Calculated properties

compound & space group & case & method & remark & result & expt. \\
\hline
Cd3Hg2Te5 & R3m & at 0.5 GPa & GGA-PBE & - & relative change in volume ΔV/V0 -1.382 % & - \\
Sc2In2Al3N7 & Cm & -1.5% biaxial strain in the (001) plane & GGA-PBEsol & doubtful: the cells may differ in a second way, such as a distortion that only some of them made, so their differences needn't come from the stated change & a-axis lattice constant 9.533 Å; unit cell dimension c 7.380 Å; calculated density 5.529 g/cc; mean nearest-neighbour distance 2.018 Å; shortest bond length from In to its first coordination sphere 2.165 Å; d_max from In to its first coordination shell 2.759 Å & - \\
ZrTi3N4 & Cmmm & - & r²SCAN+SOC & - & N(E) within ~0.2 eV of EF 0.427 states/eV per atom & - \\
WMo2VTe8 & Pm & - & rSCAN & - & N(E) within ~0.4 eV of EF 0.319 states/eV per atom & - \\
Ni4GeSi3 & R3 & -2.4% biaxial strain in the (0001) plane & GGA-PBE & - & strain perpendicular to the (0001) plane 2.877 % & - \\
BaCaF4 & R-3m & +1.5% biaxial strain in the (11-20) plane & HSE06@PBE & - & calculated smallest direct gap 8.761 eV & - \\
InMnO3 & P63/mmc & -2.4% biaxial strain in the (0001) plane & GGA-PBEsol & not the ground state & N(E) within ~0.2 eV of EF 0.152 states/eV per atom; near-EF spin polarization -29.56 %; largest atomic spin magnetic moment 3.245 Bohr magnetons; ΔE vs. the undeformed cell 14.11 meV per atom; average in-plane normal stress (+ tensile, − compressive) -7.985 GPa & unstrained InMnO3 (hexagonal manganite, P63cm): ordered moment 3.25 μB (for Mn, 1.5 K, neutron powder diffraction) \\
Fe3CoPd4Ni4 & Pmm2 & +1.6% biaxial strain in the (001) plane & GGA-PBEsol & - & volume 12 Å^3/atom & - \\
AgAu4Pd & P-6m2 & - & GGA-PBE & - & formation energy per atom 0.0 eV atom⁻¹ & - \\
SrCeO3 (strontium cerate) & P3m1 & -2% biaxial strain in the (0001) plane & MACE-MPA-0 (machine-learned potential) & - & ΔE vs. the undeformed cell 7.714 meV per atom; average in-plane normal stress (+ tensile, − compressive) -4.016 GPa & - \\
B2 TaRu & Pm-3m & - & GGA-PBE & doubtful: the cell is unstable against strain in DFT & C11 124.0 GPa; C12 319.6 GPa; C44 82.39 GPa & - \\
Ba2CuO2Cl & R-3m & - & GGA-PBEsol & - & lowest zone-center optical phonon frequency (negative if imaginary) 44.98 cm^-1; one-third of the trace of the high-frequency dielectric tensor 3.789; orientationally averaged refractive index in the long-wavelength limit 1.947; ne − no -0.091 & - \\
In4SeS & P3m1 & - & r²SCAN+rVV10 & doubtful: it includes the strain energy of another functional's geometry & formation energy per atom -0.4 eV atom⁻¹ & - \\
GaAlP2 & R3m & - & GGA-PBEsol & - & lowest zone-center optical phonon frequency (negative if imaginary) 89.92 cm^-1 & - \\
tetragonal perovskite barium titanium oxide & - & +0.75% biaxial strain in the (100) plane & GGA-PBEsol & - & unit cell dimension c 4.067 Å; calculated density 6.059 g/cc; mean nearest-neighbour distance 2.087 Å; shortest bond length from O to its first coordination sphere 1.841 Å; d_max from O to its first coordination shell 1.999 Å; strain perpendicular to the (100) plane -0.491 % & unstrained BaTiO3 (perovskite, P4mm): density 6 g/cm³ (approximate); unstrained BaTiO3 (tetragonal perovskite, P4mm): a = 3.996, c = 4.032 Å (300 K, powder XRD) \\
Sc5In2N7 & Immm & Immm order with 43% unlike pairs & GGA-PBEsol & - & calculated density 5.645 g/cc; mean nearest-neighbour distance 2.235 Å; a-axis lattice constant 3.205 Å; lattice constant b 4.538 Å; unit cell dimension c 22.35 Å & - \\